rhombohedral CsLaSe2 (space group R-3m, no. 166) by LAK → m_e* 0.56 m_e
tetragonal CaCd2Te4Zn (space group I-4, no. 82) by PET-MAD-S 1.6 (machine-learned potential) → elastic stiffness c44 14.82 GPa, ν_H 0.366, longitudinal wave speed c_L in a polycrystal 3.279 km/s, speed of sound (shear waves, polycrystal) 1.505 km/s, Debye temperature from elastic constants 153.8 K
wurtzite CdTe, -1% uniaxial strain along [0001] by DFT (PBEsol) → strain energy 0.660 meV per atom, applied uniaxial stress (σ > 0 for tension) -0.540 GPa
monoclinic HfO2 (space group P21/c, no. 14) by MACE-MPA-0 (machine-learned potential) → V/N 11.8 A^3/atom; vs measured: volume 11.53 Å³/atom (diffraction)
tetragonal CuSi3Sr (space group I4mm, no. 107) by MACE-MPA-0 (machine-learned potential) → bulk modulus K 81 GPa
Y2NiZnC (space group P4/mmm) by MACE-MPA-0 (machine-learned potential) → lowest optical-branch frequency at the BZ center (negative for an imaginary mode) 26.83 cm⁻¹
tetragonal AgCd2InS4 (space group I-42m, no. 121) by DFT (PBEsol) (remark: without LO-TO splitting) → ω_max(Γ) 306 cm⁻¹
orthorhombic Br4NaTl3 (space group Cmmm, no. 65), +2% uniaxial strain along [010] by r2SCAN meta-GGA → maximum first-shell bond length around sodium 3.159 Å, avg. transverse strain ε_T -0.278 %
cubic CuNi4Y (space group F-43m, no. 216) by DFT (PBEsol) → electronic DOS in a window of about ±0.2 eV centered on the Fermi energy 1.072 states/eV per atom, isotropic shear modulus μ (Hill approximation) 67.14 GPa, polycrystalline Young's modulus (Hill) 176.9 GPa, elastic stiffness c11 240.9 GPa, elastic stiffness c12 121.2 GPa, elastic stiffness c44 72.51 GPa
rhombohedral BiFeLa3 (space group R3m, no. 160) by HSE06 hybrid DFT → V/N 29.2 A^3/atom
tetragonal Au2MgSc (space group P4/mmm, no. 123) by PET-MAD-S 1.6 (machine-learned potential) → lowest optical-branch frequency at the BZ center (negative for an imaginary mode) 57.41 cm⁻¹
monoclinic CoPt3 (space group C2/m, no. 12) by PET-OMat-S (machine-learned potential) → bulk modulus K 214 GPa
orthorhombic O5Ta2 (space group Cmmm, no. 65), +2.4% biaxial strain in the (010) plane, other dimensions held by DD-RSH-CAM → calculated energy band gap 4.28 eV; vs measured: O5Ta2 (phase not stated): band gap 4.0 eV (n-type)
tetragonal AuSiSn2Sr (space group I4mm, no. 107) by rev-vdW-DF2 → lowest optical-branch frequency at the BZ center (negative for an imaginary mode) 54.80 cm⁻¹
A15 Mo3Sn (space group Pm-3n) by DFT-LDA → electronic DOS in a window of about ±0.2 eV centered on the Fermi energy 0.590 states/eV per atom
triclinic BrHHg (space group P1, no. 1) by r2SCAN meta-GGA → one-third of the trace of the high-frequency dielectric tensor 3.655, polarization-averaged long-wavelength refractive index 1.912
orthorhombic ordered BaS0.2Se0.8 (space group Immm, no. 71) by r2SCAN meta-GGA → bulk modulus K 40 GPa
Zr2PtCuAl4 (space group Amm2) by PET-MAD-S 1.6 (machine-learned potential) → V/N 16.7 A^3/atom
orthorhombic PdTi2 (space group Fmmm, no. 69) by PET-OMat-S (machine-learned potential) → largest normal-mode wavenumber at the simulation cell's Brillouin-zone center 309.8 cm⁻¹
tiemannite (HgSe), -1% uniaxial strain along [111] by N12 (remark: without LO-TO splitting) → ω_max(Γ) 119 cm⁻¹; vs measured: unstrained HgSe (F-43m): highest zone-centre phonon 133 cm⁻¹ (90 K, Raman scattering)
rhombohedral F6GaV (space group R-3, no. 148), +2.25% biaxial strain in the (0001) plane by LDA+U → net spin moment 0.25 μB/atom
CrB-type CaSi by DFT (PBEsol) → electronic DOS in a window of about ±0.2 eV centered on the Fermi energy 0.477 states/eV per atom, Fermi velocity averaged over the Fermi surface 3.696 10⁵ m/s, direction-averaged ω_p 3.030 eV, product of resistivity and electron mean free path, averaged over directions 24.04 10⁻¹⁶ Ω m²
wurtzite GaP, +2.4% biaxial strain in the (10-10) plane by r2SCAN meta-GGA → c-axis lattice parameter 6.488 Å, calculated density 3.988 g/cc, avg. NN distance r_NN 2.365 Å, shortest P–neighbor distance in the first coordination shell 2.365 Å, maximum first-shell bond length around phosphorus 2.414 Å, relative change in the (10-10) interplanar spacing -1.143 %; vs measured: GaP (P63mc): a = 3.842, c = 6.335 Å (nanostructure, synchrotron X-ray diffraction); unstrained GaP (zincblende, F-43m): density 4.13 g/cm³ (300 K)
cubic O6OsRb2Sr (space group Fm-3m, no. 225) by DFT (PBEsol) → ν_H 0.283, longitudinal wave speed c_L in a polycrystal 4.846 km/s, speed of sound (shear waves, polycrystal) 2.665 km/s, Debye temperature from elastic constants 350.9 K